Computed values

* W2Ti5 (I4/mmm): DFT-PBEsol atomic volume 16 Å3/atom
* VC (vanadium carbide) (P63/mmc), started as NiAs type: GFN1-xTB (tight binding) atomic volume 9 Å3/atom [lab value: VC (Fm-3m): volume = 9.14 Å³/atom (diffraction)]
* Ge2SeTe (Cm), +3% biaxial strain in the (001) plane: DFT (r2SCAN) atomic volume 27 Å3/atom
* Li2CdTl (F-43m): DFT-PBEsol atomic volume 19 Å3/atom
* Ga6TeSe2S3 (P3m1), +1% uniaxial strain along [1-100]: rev-vdW-DF2 atomic volume 24 Å3/atom
* Ag6MnTi (P4/mmm): BEEF-vdW atomic volume 18 Å3/atom
* Ga4Si2TeSe (I-4), at 4 GPa: DFT (r2SCAN) atomic volume 23 Å3/atom
* C5N4 (R3c): r2SCAN+D4 atomic volume 14 Å3/atom
* Y2O (I41/amd): OFR2 atomic volume 20 Å3/atom
* Pt2Ti4Si3Ge (Amm2): N12 atomic volume 15 Å3/atom
* Ni5Pt2Fe3 (P4/mmm): SevenNet-l3i5 (machine-learned potential) atomic volume 12 Å3/atom
* In2LiSe3I (Cm): hybrid DFT (HSE06) atomic volume 31 Å3/atom
* Hg2Pb2SeTe3 (P-4m2): DFT (r2SCAN) atomic volume 39 Å3/atom
* TaSi2 (tantalum disilicide) (Cmcm): DFT (r2SCAN) atomic volume 15 Å3/atom [lab value: TaSi2 (P6422): volume = 14.47 Å³/atom (diffraction)]
* ReNb4 (I4/m): DFT (r2SCAN) atomic volume 17 Å3/atom
* Sn4GeS4Se6 (P3m1), +3.6% uniaxial strain along [0001]: r2SCAN+D3(BJ) atomic volume 25 Å3/atom